scandium sulfide Sc$_{2}$S$_{3}$ (space group #167) / r²SCAN / theoretical E$_{g}$ (direct) 2.074 eV [experiment: Sc2S3 (Fddd): band gap 2.53 eV (powder, diffuse reflection spectroscopy)]
Zr-Au-Cd compound ZrAuCd$_{4}$ (space group #191), in the ZrAuZn$_{4}$ lattice / r²SCAN / mean NN distance 2.619 Å / mean bond length between the Cd site and its 3 nearest neighbours 2.479 Å